Within HSE06@PBE, InGa3Se3S (P3m1) (at 4 GPa) is found to have a calculated electronic band gap of 1.3 eV.

Within GW (G₀W₀@PBEsol), AlB3N3P (Pmm2, no. 25) (under 3 GPa) is found to have a calculated electronic band gap of 2.0 eV.

Within DFT (LDA), ZrSnSe4 (P-4m2, no. 115) (under 2 GPa) is found to have a calculated electronic band gap of 0.0 eV.

ZrPbS4 (P3m1, no. 156) was studied in DFT-PBE, where its calculated electronic band gap equals 0.4 eV.

Experimentally, MgGeO3 (Pbca) has an optical gap of 5.68 eV (polycrystal, 295 K, diffuse reflectance). CaIrO3-type MgGeO3 was studied in HSE06@PBE, where its calculated electronic band gap equals 4.5 eV.

Within DFT-PBEsol, AlGe2TaO6 (P4/mmm, no. 123) (under 5 GPa) is found to have a calculated electronic band gap of 1.2 eV.

Within DFT-HSE06, a sheet of BiSbSe3 is found to have a calculated electronic band gap of 1.1 eV.

Nb4CN3 (P3m1, no. 156) was studied in DFT-r2SCAN, where its calculated electronic band gap equals 0.0 eV.

YGe2NbO8 (I-4, no. 82) was studied in DFT-PBEsol, where its calculated electronic band gap equals 2.9 eV.

Within DFT-PBEsol, Ca3In (Fm-3m, no. 225) ((111) plane strained biaxially by -0.75%) is found to have a calculated electronic band gap of 0.0 eV.

ordered Sn0.25Si0.75O2 (C2/m, no. 12) ((100) plane strained biaxially by -0.5%) was studied in GLLB-SC, where its calculated electronic band gap equals 6.2 eV.

ordered InSe0.5S0.5 (P-6m2, no. 187) was studied in GW (G₀W₀@PBEsol), where its calculated electronic band gap equals 1.0 eV.

monoclinic BaBiO3 (C2/m) was studied in DFT-r2SCAN (remark: doubtful), where its calculated electronic band gap equals 0.3 eV.

Within DFT-PBE, ZrMo3Fe3Si6 (Cmm2, no. 35) (under 15 GPa) (remark: not the ground state) is found to have a calculated electronic band gap of 0.0 eV.

NaBiSn2O6 (P4mm) (at 1.5 GPa) was studied in GLLB-SC, where its calculated electronic band gap equals 3.7 eV.

Y4AlN5 (R-3m, no. 166) was studied in DFT-PBE, where its calculated electronic band gap equals 0.3 eV.

W3Ta5 (Cmm2, no. 35) was studied in DFT-PBEsol, where its calculated electronic band gap equals 0.0 eV.

ZnIn2SiO6 (P4/mmm, no. 123) was studied in DFT-PBE, where its calculated electronic band gap equals 0.0 eV.

Experiment gives unstrained BN (hexagonal, P63/mmc) a band gap of 6.4 eV (approximate). Within DFT-HSE06, BN (Fmm2) (+1.2% uniaxial strain along [100]) is found to have a calculated electronic band gap of 4.7 eV.

Within DFT-PBEsol, Ta3CN2 (Pmm2) (-2.4% uniaxial strain along [100]) is found to have a calculated electronic band gap of 0.0 eV.

Fe3Ni3AsP2 (Pm, no. 6) was studied in DFT-PBE, where its calculated electronic band gap equals 0.0 eV.

Within r2SCAN+D3(BJ), ordered InP0.5As0.25Sb0.25 (Pmm2, no. 25) is found to have a calculated electronic band gap of 0.2 eV.

Within DFT-r2SCAN, MnS (R-3m, no. 166) ((0001) plane strained biaxially by -1.2%) is found to have a calculated electronic band gap of 1.3 eV.

ScGaO3 (Cm) was studied in DFT-HSE06, where its calculated electronic band gap equals 4.5 eV.

Sr2NbTiO6 (P4/mmm, no. 123) ([001] axis strained uniaxially by -1.6%) was studied in DFT-PBE, where its calculated electronic band gap equals 0.0 eV.

InGa2P2As (Imm2, no. 44) ([100] axis strained uniaxially by +2.4%) was studied in GW (G₀W₀@PBE), where its calculated electronic band gap equals 1.5 eV.

Hf3Sn3N8 (R-3m, no. 166) ((11-20) plane strained biaxially by -1%) was studied in HSE06@PBE, where its calculated electronic band gap equals 1.4 eV.

Experiment gives Sr2CrReO6 (Fm-3m) a band gap of 0.21 eV (film, optical absorption and electrical transport). cubic double perovskite Sr2CrReO6 was studied in PBE+U (remark: doubtful), where its calculated electronic band gap equals 0.0 eV.

MgCdAsCl (P-6m2, no. 187) was studied in HSEsol, where its calculated electronic band gap equals 0.5 eV.

Measurements on Cu2CdSnS4 (tetragonal, I-42m) at ambient pressure find a band gap of 1.4 eV. Cu2CdSnS4 (P-3m1, no. 164) (under 5 GPa) was studied in DFT-r2SCAN, where its calculated electronic band gap equals 0.0 eV.

Within DFT-PBE, Bi2RuAlO6 (I4/m, no. 87) is found to have a calculated electronic band gap of 0.0 eV.

Within GFN1-xTB (tight binding), ZrWSe4 (P2/m, no. 10) (remark: doubtful: it relaxed to a cell whose proportions differ from the given one's by over 8%) is found to have a calculated electronic band gap of 0.0 eV.